Mn4CaO5 (space group I-4, No. 82) by r2SCAN+U -> maximum local magnetic moment 3.98 Bohr magnetons, μ0M 0.00 T, energy advantage of parallel spin alignment over the best alternative arrangement -139 meV per magnetic atom
PdNiTe2 (space group P-3m1, No. 164), compare: elements by RPBE -> V0 (RPBE) 20.92 Å³/atom, E_form (GGA-RPBE) -0.219 eV atom⁻¹
sulvanite copper niobium selenide by HSE06 -> calculated bandgap 2.20 eV [measured: band gap = 2.14 eV (powder, optical absorption)]
WTa3C3 (space group R3m, No. 160) by r2SCAN -> average volume per atom 12.0 Å³/atom
Si5N2Te2Cl10 (space group P1, No. 1) by r2SCAN+D4 -> E_form -1.16 eV atom⁻¹
Rb2LiLaCl6 (space group P21/c) by r2SCAN+rVV10 -> E_form -2.48 eV atom⁻¹
FeAgCs3O4 (space group C2/c, No. 15) by r2SCAN -> maximum local magnetic moment 3.61 Bohr magnetons, μ0M 0.00 T, energy advantage of parallel spin alignment over the best alternative arrangement -3 meV per magnetic atom
ZrBrCl (space group Pnma, No. 62) by r2SCAN+rVV10 -> mass per unit volume 4.88 g/cm3, signed distance to the hull of all other phases (positive above) -1 meV/atom, cohesive energy per atom 4.70 eV atom⁻¹
iron(II) titanate (FeTiO3) (space group Pnc2, No. 30) by r2SCAN+U -> average volume per atom 10.3 Å³/atom [measured: FeTiO3 (R-3): volume = 10.53 Å³/atom (diffraction)]
Si4HBr (space group P2/m) by r2SCAN+D4 -> net magnetization 0.00 Bohr magnetons per atom
chromia (Cr2O3) (space group Pccn, No. 56) by r2SCAN+U -> net magnetization 0.00 Bohr magnetons per atom
PtNa2H4 (space group P4/mmm, No. 123) by r2SCANh -> calculated bandgap 0.72 eV
SnCrRh2 (space group Fm-3m, No. 225) by r2SCAN -> bulk modulus B 189 GPa
InNiMn (space group P63/mmc, No. 194) by r2SCAN -> maximum local magnetic moment 3.95 Bohr magnetons, μ0M 1.05 T, modulus of the electron spin polarization P(EF) 11 %, energy advantage of parallel spin alignment over the best alternative arrangement 78 meV per magnetic atom
ordered Mg0.25Zn0.75Te (space group Pmn21, No. 31) by r2SCAN+rVV10 -> E_form -0.64 eV atom⁻¹
ReNbSi (space group Ima2, No. 46) by r2SCAN -> average volume per atom 15.0 Å³/atom
In2PtMg3Ho3 (space group P-62m, No. 189) by r2SCAN -> E_form -0.66 eV atom⁻¹
Ir2PbS4 (space group Fd-3m, No. 227) by r2SCAN -> net magnetization 0.00 Bohr magnetons per atom
chalcopyrite AgAlS2 (space group I-42d) by r2SCAN -> mass per unit volume 3.89 g/cm3, signed distance to the hull of all other phases (positive above) -79 meV/atom, cohesive energy per atom 4.01 eV atom⁻¹ [measured: density = 3.94 g/cm³ (chalcopyrite)]
InPt2SbS2 (space group P21, No. 4) by r2SCAN -> net magnetization 0.00 Bohr magnetons per atom
NiTiB2O6 (space group R-3, No. 148) by PBE -> net magnetization 0.00 Bohr magnetons per atom
NaAu3Tl2As2 (space group R3m) by r2SCAN+rVV10 -> net magnetization 0.00 Bohr magnetons per atom
NiCoCl4 (space group Imma) by r2SCAN+U -> maximum local magnetic moment 2.68 Bohr magnetons, μ0M 0.46 T, energy advantage of parallel spin alignment over the best alternative arrangement 2 meV per magnetic atom
IrRhY (space group Imma, No. 74) by r2SCAN -> bulk modulus B 191 GPa
Li7Ge2 (space group Cmmm, No. 65) by PBE -> net magnetization 0.00 Bohr magnetons per atom
cobalt(II) fluoride (CoF2) (space group P3221, No. 154) by r2SCAN+U -> average volume per atom 13.5 Å³/atom [measured: CoF2 (P42/mnm): volume = 11.69 Å³/atom (diffraction)]
CoBaOS (space group Cmcm, No. 63) by PBEsol+U+V (U and V by linear response) -> largest magnetic moment on any atom calculated with PBEsol+U+V 2.36 Bohr magnetons
K2Ti6O12S (space group C2/m) by r2SCAN+rVV10 -> calculated smallest direct band-gap energy Eg,dir 1.57 eV
LiErTe2 (space group I41/amd) by r2SCAN+rVV10 (remark: 4f moments left out) -> net magnetization 0.00 Bohr magnetons per atom
Pb3Zn6Li7 (space group P-43m, No. 215) by r2SCAN -> net magnetization 0.00 Bohr magnetons per atom
LiTaB2O6 (space group R-3, No. 148) by r2SCAN -> net magnetization 0.00 Bohr magnetons per atom
Sn2Rb2O3 (space group R-3m, No. 166) by an optimally tuned hybrid (PBE-based, with a spin-orbit correction) -> calculated band gap indirectness (E_dir − Eg) from the optimally tuned hybrid 0.00 eV